First-principles data

- Ba2RuPbS6 in P4/mmm, at 3 GPa: DFT-r2SCAN magnetic moment 0.31 Bohr magnetons per atom
- Fe-Mn-Ni compound Fe3MnNi8 in C2/m: DFT (LDA) magnetic moment 1.26 Bohr magnetons per atom
- Mn-Co-In compound Mn2CoIn in F-43m, +1.2% isotropic strain within the (001) plane: DFT-PBEsol (remark: doubtful) magnetic moment 0.47 Bohr magnetons per atom; vs measured: unstrained Mn2CoIn (F-43m): saturation moment per atom = 0.475 μB (polycrystal, 5 K, SQUID)
- copper manganese gallium sulfide (CuMnGaS3) in P1, uudd state: mBEEF magnetic moment 0.00 Bohr magnetons per atom
- Co-Cu compound Co4Cu3 in I4/mmm, -2% [100] uniaxial strain: DFT-r2SCAN magnetic moment 1.00 Bohr magnetons per atom
- cubic perovskite BaRuO3 in Pm-3m: LAK magnetic moment 0.52 Bohr magnetons per atom; vs measured: saturation moment per atom = 0.16 μB (3C cubic perovskite)
- Mn-Ru-Ga compound MnRu2Ga in R-3m, +0.75% isotropic strain within the (10-10) plane: HSE12s magnetic moment 0.00 Bohr magnetons per atom
- Fe2Au6Li in C2/m, on the lattice of Fe2Au6Cu: DFT-PBEsol magnetic moment 0.72 Bohr magnetons per atom
- barium iridium scandium oxide (Ba2IrScO6) in I4/mmm: DFT-r2SCAN magnetic moment 0.20 Bohr magnetons per atom
- TaCrPt6 in P-6m2: DFT-r2SCAN (remark: doubtful: two programs disagree under PBEsol) magnetic moment 0.42 Bohr magnetons per atom
- U-Ni-Sn compound UNi4Sn in F-43m: PBEsol+SOC (remark: doubtful) magnetic moment 0.00 Bohr magnetons per atom
- SrCu3Ge4O12 in Im-3, +2% isotropic strain within the (001) plane: DFT-PBEsol magnetic moment 0.15 Bohr magnetons per atom
- VClBr3 in Pmn21: rev-vdW-DF2 magnetic moment 0.20 Bohr magnetons per atom
- Fe-Sn compound Fe3Sn2 in R-3m: DFT-PBEsol magnetic moment 1.20 Bohr magnetons per atom; vs measured: net moment = 1.26 μB/atom (roughly, at 5 K, by magnetometry, on a single crystal)
- calcium manganese phosphide (CaMn2P2) in I4/mmm: DFT-r2SCAN magnetic moment 0.60 Bohr magnetons per atom
- manganese iron gallium germanide (Mn4Fe2GaGe) in Pmmm: DFT-PBEsol magnetic moment 1.42 Bohr magnetons per atom
- Mn6C2O in P42/mnm: DFT-PBEsol magnetic moment 1.34 Bohr magnetons per atom
- yttrium cobalt fluoride (YCoF5) in C2/c: GAM magnetic moment 0.43 Bohr magnetons per atom
- CoAg6 in R-3m: DFT-r2SCAN magnetic moment 0.27 Bohr magnetons per atom
- Fe-Ga-Pb compound Fe5GaPb2 in I4/mmm: PBEsol+SOC magnetic moment 1.48 Bohr magnetons per atom
- chromium antimonide (CrSb2) in Pnn2, +1% [100] uniaxial strain: DFT-PBEsol magnetic moment 0.00 Bohr magnetons per atom; vs measured: unstrained CrSb2 (I4/mcm): saturation moment per atom = 0.4 μB (saturation moment)
- MnZnF4 in C2/c: r2SCAN50 magnetic moment 0.83 Bohr magnetons per atom
- niobium manganese telluride (NbMn2Te6) in C2/m, with the lattice vectors of NbTi2Te6: DFT-HSE06 magnetic moment 0.77 Bohr magnetons per atom
- Co-Ni-Ga compound Co4Ni3Ga in I4/mmm: DFT-PBEsol magnetic moment 0.89 Bohr magnetons per atom